Ba6BiB3S12 [P21/c] / vdW-DF-cx / calculated minimum direct energy gap: 2.43 eV
inverse Heusler GaCoFe2 / B3LYP / Fe spin moment: 2.99 Bohr magnetons / Co spin moment: 1.75 Bohr magnetons
AgZr2 [No. 139] / PET-OMATPES (a learned potential that was trained on r²SCAN), at its own relaxed structure and not DFT's / volume per atom: 21.3 A^3/atom [observed: volume 21.08 Å³/atom (diffraction)]
indium tribromide (InBr3) [No. 12] / PET-OMat (a learned potential that was trained on PBE), at its own relaxed structure and not DFT's / E_f: -0.85 eV atom⁻¹ [observed: formation enthalpy -428.8 kJ/mol (at 298 K)]
Sr2Si5N8 [No. 31], on the r2SCAN structure / DD-r²SCANH with spin-orbit coupling / calculated minimum direct energy gap: 5.40 eV [observed: optical gap 4.68 eV (at an unstated temperature, by diffuse reflection, on a powder)]
Sn4As3 [R-3m] / PBE0 (remark: without LO-TO splitting) / highest-frequency Γ mode without LO–TO splitting: 180 cm-1 [observed: Sn4As3 (R3m): highest zone-centre phonon 178 cm⁻¹ (single crystal, polarized Raman)]
EuLi2GeS4 [No. 121] / optB88-vdW / Eu spin moment: 6.80 Bohr magnetons
thallium lead triiodide (TlPbI3) [No. 63] / GGA-PBE / E_f: -0.67 eV atom⁻¹
ceria (ceric oxide) [No. 225] / r²SCAN / cohesive energy E_coh: 6.92 eV atom⁻¹
rutile-type iron difluoride / HSE06+D3 (remark: D3 may have made this false) / calculated bandgap energy: 3.64 eV
Ag2Sc [No. 139] / PET-OMATPES (a learned potential that was trained on r²SCAN), at its own relaxed structure and not DFT's / E_f: -0.29 eV atom⁻¹
Pb2NbO8Se2Cl [No. 4] / vdW-DF-cx / E_f: -1.50 eV atom⁻¹
Ba3P3O10Cl [No. 29] / r²SCAN+rVV10 / lattice parameter along the a axis: 14.157 angstrom / lattice parameter b: 5.565 angstrom / length of lattice vector c: 14.117 angstrom [observed: a = 14.277, b = 5.597, c = 14.159 Å (293 K, diffraction, on the paper's own axes)]
Ir2Nd [No. 227] / GGA-PBE / volume per atom: 19.0 A^3/atom [observed: volume 18.33 Å³/atom (diffraction)]
cesium sulphate (Cs2SO4) [No. 62] / vdW-DF-cx (remark: without LO-TO splitting) / highest-frequency Γ mode without LO–TO splitting: 1093 cm-1
hcp elemental magnesium / PET-OMat, harmonic, on a structure that the potential relaxed and DFT didn't (remark: without LO-TO splitting) / highest-frequency Γ mode without LO–TO splitting: 246 cm-1 [observed: highest zone-centre phonon 7.23 THz (hcp, 290 K, Γ3+ mode, from force-constant fit to measured phonon data)]
CuBaTeF [No. 129] / RPBE / volume per atom: 24.6 A^3/atom
orthorhombic diantimony triselenide [No. 62] / PBE0 / calculated bandgap energy: 2.11 eV [observed: band gap 1.2 eV (orthorhombic, 0 K, approximate)]
η′-Sn5Cu6 / DFT-LDA / volume per atom: 16.8 A^3/atom [observed: volume 17.78 Å³/atom (diffraction)]
rock-salt cadmium monoxide / LAK / longitudinal sound speed: 5.32 km/s / S-wave velocity V_S: 2.68 km/s / Θ_D: 375 K [observed: Debye temperature 450 K]
rock-salt hafnium(IV) carbide / vdW-DF-cx / isotropic shear modulus: 190 GPa / polycrystalline elastic modulus E: 456 GPa / isotropic Poisson ratio ν: 0.199 / stiffness matrix element C11: 549 GPa / stiffness matrix element C12: 105 GPa / stiffness matrix element C13: 105 GPa [observed: shear modulus 193 GPa (300 K), Young's modulus 428 GPa (nanoindentation), Poisson's ratio 0.18 (cubic), C11 500 GPa (B1 NaCl, 298 K), C12 114 GPa (B1 NaCl, 298 K)]
Nd3Te4 [No. 220] / optB88-vdW (remark: 4f moments left out) / total magnetic moment per atom: 0.00 Bohr magnetons per atom
zinc-blende HgSe [F-43m] / LAK / calculated bandgap energy: 0.00 eV [observed: band gap 0.0 eV (zero-gap material)]
rock-salt CsF [Fm-3m], on the r2SCAN structure / CAM-B3LYP / calculated bandgap energy: 10.33 eV [observed: band gap 10.0 eV]
TbVO4 [I41/amd] / BLYP / E_f: -3.20 eV atom⁻¹
Ba6SbB3S12 [No. 14] / revPBE+D3 / E_f: -1.51 eV atom⁻¹
rock-salt calcium monotelluride / r²SCAN+D3 / lattice parameter along the a axis: 6.336 angstrom [observed: a = 6.345 Å (rocksalt)]
Ta4AlC3 [P63/mmc] / SCAN / volume per atom: 12.6 A^3/atom [observed: volume 12.64 Å³/atom (293 K, diffraction)]
LiMnPO4 [Pnma] / revPBE / E_f: -1.99 eV atom⁻¹
rhenium tetraboride (ReB4) [No. 194] / r²SCAN+D4 / isotropic shear modulus: 245 GPa / polycrystalline elastic modulus E: 589 GPa / isotropic Poisson ratio ν: 0.200 / stiffness matrix element C11: 610 GPa / stiffness matrix element C12: 126 GPa / stiffness matrix element C13: 121 GPa
hexagonal Laves phase Os2La / optB88-vdW / Os spin moment: 0.00 Bohr magnetons
D022 vanadium trialuminide [No. 139] / OFR2 / V spin moment: 0.00 Bohr magnetons